Calculated properties

Q: What does rev-vdW-DF2 give for Al2B3N3Sb2 (R3m, rhombohedral)?
A: The formation energy from the elements is -0.05 eV/atom.

Task: estimate the HSE06 result for In3MgBa (I-4m2, tetragonal).
Answer: electronic DOS in a window of about ±0.2 eV centered on the Fermi energy 0.263 states/eV per atom

Task: estimate the r²SCAN+SOC result for BaSrZn6In (P-3m1) (P-3m1 order with 0% unlike pairs) (remark: doubtful: it includes the strain energy of another functional's geometry).
Answer: energy per atom referenced to the P3m1 atomic arrangement -5.108 meV/atom

Q: What does PET-OMAD-S (machine-learned potential) give for Pd2NbZrSi4 (Pm, monoclinic)?
A: The GH is 43.67 GPa, the Young's modulus (Voigt–Reuss–Hill average) is 119.6 GPa, the polycrystalline Poisson's ratio ν (Hill average) is 0.369, the polycrystalline longitudinal elastic wave velocity vl is 5.525 km/s, the aggregate shear-wave velocity VS is 2.518 km/s and the Debye temperature from elastic constants is 340.0 K.

Task: estimate the PBEsol result for V2Rh3Pt (Cmmm) (+1.5% shear strain between [010] and [001]).
Answer: calculated band gap 0.00 eV

Task: estimate the SevenNet-0 (machine-learned potential) result for Al4CuRu2 (R-3m, rhombohedral).
Answer: second-order elastic constant C44 35.95 GPa, polycrystalline Poisson's ratio ν (Hill average) 0.375, polycrystalline longitudinal elastic wave velocity vl 5.717 km/s, aggregate shear-wave velocity VS 2.556 km/s and Debye temperature from elastic constants 356.1 K

Task: estimate the BEEF-vdW result for Sr2RuFeO6 (C2/m) (+0.5% uniaxial strain along [100]) (remark: doubtful: the result may owe much to the strain of another method's geometry).
Answer: magnetic moment 0.71 μB per atom

Task: estimate the PBEsol result for Fe2CoNi4 (Imm2).
Answer: a-axis lattice constant 2.453 Å, unit-cell parameter b 3.498 Å, length of lattice vector c 17.33 Å, crystal density 9.054 g/cm3 and mean distance to the closest neighbouring atom 2.452 Å

Task: estimate the LDA result for SO2 (Aea2, orthorhombic) (at 2 GPa).
Answer: effective mass of electrons 1.44 mₑ

Task: estimate the HSE06+D3 result for N2O (Pnma) (at 4 GPa).
Answer: calculated minimum direct band gap 7.460 eV

Task: estimate the HSE03 result for Al3AgFe2 (P4/mmm, tetragonal).
Answer: average volume per atom 13.2 Å³ per atom

Q: What does r²SCAN give for WNb6 (I4/mmm) (remark: doubtful)?
A: The electronic DOS in a window of about ±0.2 eV centered on the Fermi energy is 1.252 states/eV per atom.

Task: estimate the AK13 result for BaKP (F-43m, cubic) (+2.4% biaxial strain in the (110) plane).
Answer: calculated minimum direct band gap 3.225 eV

Q: What does HSE06 give for Zn2CaCs2S4 (C2/m, monoclinic) (+2% uniaxial strain along [010])?
A: The calculated band gap is 3.59 eV.

Task: estimate the r²SCAN result for Pd3NiFe12 (Pm-3m, cubic).
Answer: magnetic moment 2.32 μB per atom

Task: estimate the PBEsol result for Ru3NbTa (Cmmm, orthorhombic).
Answer: electronic DOS in a window of about ±0.4 eV centered on the Fermi energy 0.740 states/eV per atom and energy per atom referenced to the Cmcm atomic arrangement 0.321 meV/atom

Task: estimate the LDA result for YIrGe2 (Cmcm).
Answer: electronic DOS in a window of about ±0.2 eV centered on the Fermi energy 0.421 states/eV per atom

Q: What does DSH give for C6H6N2O2Te (P-1, triclinic)?
A: The calculated band gap is 4.26 eV.

Task: estimate the BEEF-vdW result for NiRu5Si6 (C2/m, monoclinic).
Answer: calculated band gap 0.00 eV

Task: estimate the HSE06 result for Ni5Co5Fe2 (C2/m, monoclinic).
Answer: calculated band gap 0.00 eV

Q: What does PBEsol give for Y3La5Sb8 (R-3m, rhombohedral) (+0.75% biaxial strain in the (0001) plane)?
A: The strain energy is 0.737 meV/atom and the average in-plane stress (tensile positive) is 0.578 GPa.

Q: What does PBEsol give for InPd6Mg (P4/mmm, tetragonal)?
A: The second-order elastic constant C33 is 190.4 GPa, the second-order elastic constant C44 is 74.33 GPa, the polycrystalline Poisson's ratio ν (Hill average) is 0.373, the polycrystalline longitudinal elastic wave velocity vl is 4.578 km/s, the aggregate shear-wave velocity VS is 2.060 km/s and the Debye temperature from elastic constants is 278.8 K.

Task: estimate the rev-vdW-DF2 result for α-Y2Si2O7 (-1% uniaxial strain along [001]).
Answer: calculated minimum direct band gap 4.956 eV

Task: estimate the SOGGA result for NaBrF2 (R-3m, rhombohedral).
Answer: formation energy from the elements -1.73 eV/atom

Task: estimate the HSE06 result for AlIn5P4Sb2 (Pm, monoclinic) (remark: doubtful: it includes the strain energy of another functional's geometry).
Answer: formation energy from the elements -0.28 eV/atom

In experiments on unstrained Nb6Mg3O11 (P-3m1), the volume is 11.80 Å³/atom (diffraction).
Task: estimate the r²SCAN result for Nb6Mg3O11 (P-3m1, trigonal) (-1.5% biaxial strain in the (0001) plane).
Answer: average volume per atom 11.6 Å³ per atom

In experiments on unstrained NbS2 (P63/mmc), the band gap is 0 eV (a metal, no gap).
Task: estimate the LDA result for 2H-NbS2 (+0.75% uniaxial strain along [1-100]).
Answer: calculated band gap 0.00 eV

Q: What does HSE06+D3 give for C10H14MgN4O8 (P-1, triclinic) (-1.5% biaxial strain in the (001) plane)?
A: The calculated band gap is 4.80 eV.

Q: What does MACE-MPA-0 (machine-learned potential) give for MoZr4N3 (P63/mmc, hexagonal)?
A: The average volume per atom is 14.0 Å³ per atom.

Q: What does PBEsol+DMFT give for Zn3FeMn2 (P4/mmm, tetragonal) (remark: not the ground state)?
A: The largest paramagnetic-state d-shell local moment at long times is 2.860 μ_B and the largest unscreened (instantaneous) d-shell local moment is 3.159 μ_B.

Task: estimate the r²SCAN+D3(BJ) result for C22Cl14 (C2/m).
Answer: average volume per atom 17.8 Å³ per atom

Measurements on CoS (P63/mmc) find a volume of 12.66 Å³/atom (diffraction).
Q: What does MACE-MPA-0 (machine-learned potential) give for CoS (I4/m, tetragonal)?
A: The average volume per atom is 13.5 Å³ per atom.